First-principles data

At the DFT (r2SCAN) level, ZrTi2Ni3Si3 (zirconium titanium nickel silicide) (No. 156) shows a volume of 14.9 Å3/atom.

According to DFT-PBEsol, Cd3ZnS4 (I-42m) (remark: without LO-TO splitting) has a top zone-centre optical mode of 302 cm^-1.

At the hybrid DFT (HSE06) level, intermetallic CoCu5 (No. 123) shows a D(E) averaged from about 0.2 eV below to about 0.2 eV above EF of 0.277 states/eV per atom, a spin polarization P close to the Fermi level of -26.60 % and a largest single-site spin moment (m_max) of 2.266 μB.

At the r2SCAN+rVV10 level, MoN2F4 (No. 2) (+1.6% uniaxial deformation along [100], cell otherwise fixed) (remark: doubtful: a control may not isolate what it is meant to, or may not be quite as described; without LO-TO splitting) shows a top zone-centre optical mode of 2415 cm^-1.

At the WC level, Al2InPAs2 (No. 119) shows a conduction-band effective mass of 0.10 mₑ.

At the DFT (r2SCAN) level, Co2AlSi2 (cobalt aluminum silicide) (No. 164) (+3% (0001) biaxial strain, out-of-plane dimension fixed) shows a lowest Γ-point phonon frequency excluding acoustic modes (imaginary reported as negative) of 193.5 cm^-1.

According to DFT (r2SCAN), InYAgNaI6 (No. 146) (+1% (0001) biaxial strain) has a volume of 40.3 Å3/atom.

According to PBEsol+DMFT, MoNb2S6 (molybdenum niobium sulfide) (No. 148) has a largest local d moment surviving at long times in the paramagnet of 0.402 μB, a maximum instantaneous local moment of a d shell of 1.840 μB and a quasiparticle mass enhancement factor m*/mb of 1.187.

At the hybrid DFT (HSE06) level, ZrPd5 (Cmmm) shows a D(E) averaged from about 0.2 eV below to about 0.2 eV above EF of 0.239 states/eV per atom.

At the r2SCAN+SOC level, BaRh2Sn (R-3m) (+1.5% uniaxial strain along [0001]) shows a D(E) averaged from about 0.2 eV below to about 0.2 eV above EF of 0.695 states/eV per atom, a mean magnitude of the group velocity on the Fermi surface of 4.296 10⁵ m/s, an energy relative to the unstrained structure of 1.440 meV/atom and a uniaxial stress σ (positive in tension) of 1.230 GPa.

At the r2SCAN+D3(BJ) level, Zr3S5Se (Cm) shows a formation energy per atom of -1.83 eV per atom.

According to DFT-PBEsol, Ga5Al3Sb8 (gallium aluminum antimonide) (No. 156) has a Debye temperature derived from elastic moduli of 262.2 K.

According to PET-OMAD-S (machine-learned potential), Ir4As4TeSe3 (R3) has a lowest Γ-point phonon frequency excluding acoustic modes (imaginary reported as negative) of 103.9 cm^-1.

At the TASK level, Ga2CS (No. 115) (at the lattice parameters of Al2CS) shows a theoretical direct band gap of 2.660 eV.

At the DFT-PBEsol level, Ca3La2 (R-3m) (at 6 GPa) shows a D(E) averaged from about 0.2 eV below to about 0.2 eV above EF of 1.371 states/eV per atom.

According to DFT (r2SCAN), Cd3SnS4 (I-42m) (on the lattice of Cd3SnSe4) has an average nearest-neighbor distance ⟨dNN⟩ of 2.692 angstrom and a ⟨dNN⟩ (S site, 4-fold coordination) of 2.725 angstrom.

At the r2SCAN-L level, Pt3In (Cmmm) shows a volume of 16.7 Å3/atom. Measurements on Pt3In (Pm-3m) find a volume of 15.86 Å³/atom (diffraction).

According to hybrid DFT (HSE06), In2Ga2TeS3Se2 (No. 1) has a theoretical direct band gap of 2.109 eV.

According to DFT-PBEsol, InGa2Sb3 (indium gallium antimonide) (No. 186) has a volume of 30.6 Å3/atom.

At the AM05+SOC level, intermetallic AuZn3 (No. 221) (at the lattice parameters of AuNi3) shows a D(E) averaged from about 0.2 eV below to about 0.2 eV above EF of 0.186 states/eV per atom and a mean magnitude of the group velocity on the Fermi surface of 14.25 10⁵ m/s.

According to DFT (r2SCAN), AgIn3Ga2S4Se4 (P-4) has a conduction-band effective mass of 0.18 mₑ.

At the DFT (LDA) level, PdAlSb (palladium aluminum antimonide) (No. 216) shows a volume of 19.3 Å3/atom.

According to DSH+SOC, AgAuN4Te2 (P-1) has a theoretical VBM–CBM gap of 0.73 eV.

At the SevenNet-l3i5 (machine-learned potential) level, In4GeBi2S (I-42m) (remark: without LO-TO splitting) shows a top zone-centre optical mode of 194 cm^-1.